Calculated properties

compound & space group & case & method & remark & result & experiment \\
\hline
Mg1 O3 Zn2 & C2/m, #12 & biaxially strained by -0.75% in the (001) plane & MACE-MPA-0 (machine-learned potential) & - & strain-induced change in total energy 1.185 meV atom⁻¹; ⟨σ$_{∥}$⟩ (tension positive) -2.550 GPa & - \\
Ge1 Pb1 Se3 & Cm, #8 & - & LDA & without LO-TO splitting & top zone-centre optical mode 283 cm^-1 & - \\
fcc Ni & - & - & r2SCAN & - & net magnetization 0.70 μ_B/atom & saturation moment per atom = 0.616 μB (near 0 K) \\
LuGa2AlS6 & R3 & +4.5% biaxial strain in the (0001) plane & HSE06@PBE & - & calculated E$_{g}$ 1.60 eV & - \\
In1 N5 Sc2 Y2 & R3m, #160 & - & PET-OMAD-S (machine-learned potential) & - & elastic stiffness c44 99.40 GPa; ν$_{H}$ 0.241; polycrystalline P-wave velocity 7.415 km s⁻¹; polycrystalline shear wave velocity 4.330 km s⁻¹; Debye temperature from elastic wave velocities 613.5 K & - \\
Al1 Ge2 Ti3 & P6$_{3}$/mmc, #194 & - & PBE & - & E$_{f}$ -0.29 eV atom⁻¹ & - \\
WMo3O8 & P2/m & - & WC & - & density of states within about 0.4 eV of the Fermi energy 0.370 states/eV per atom & - \\
Bi2 Mn1 Te4 & R$\bar{3}$m, #166 & biaxially strained by -1.5% in the (0001) plane & LDA & - & maximum site-projected spin moment 4.591 Bohr magnetons & unstrained Bi2 Mn1 Te4 (R-3m): ordered moment = 4.04 μB (for Mn, 10 K, neutron powder diffraction) \\
rock-salt VC & Fm$\bar{3}$m, #225 & biaxially strained by +2% in the (001) plane & LDA (VWN) & - & density of states within about 0.2 eV of the Fermi energy 0.594 states/eV per atom; ⟨v$_{F}$⟩ 4.492 10⁵ m/s & - \\
ordered HgS$_{0.5}$Se$_{0.25}$Te$_{0.25}$ & P1, #1 & ordered Cm structure with 46% unlike-atom pairs & PET-OMat-S (machine-learned potential) & - & volume 30.3 Å3/atom & - \\
Y3AlO6 & Cm & +1.2% biaxial strain in the (001) plane & PBEsol & - & electron effective mass m* 0.44 m0 & - \\
Cu1 Ga1 S1 Se1 & Pmm2, #25 & biaxially strained by -1% in the (001) plane & PBE & - & strain-induced change in total energy 1.197 meV atom⁻¹; ⟨σ$_{∥}$⟩ (tension positive) -0.880 GPa & - \\
ordered Cd$_{0.5}$Zn$_{0.5}$S$_{0.5}$Se$_{0.5}$ & R3m, #160 & - & PBEsol & without LO-TO splitting & top zone-centre optical mode 276 cm^-1 & - \\
C5 Ta3 W2 & R$\bar{3}$m, #166 & - & PET-MAD-S 1.6 (machine-learned potential) & - & volume 10.8 Å3/atom & - \\
Co1 O2 S1 Y1 & Pmm2, #25 & under 4.5 GPa & LDA & - & density of states within about 0.4 eV of the Fermi energy 0.545 states/eV per atom & - \\
Cr1 Mn1 P2 & P$\bar{3}$m1, #164 & constrained to the MnVP$_{2}$ lattice & r2SCAN & - & net magnetization 0.81 μ_B/atom & - \\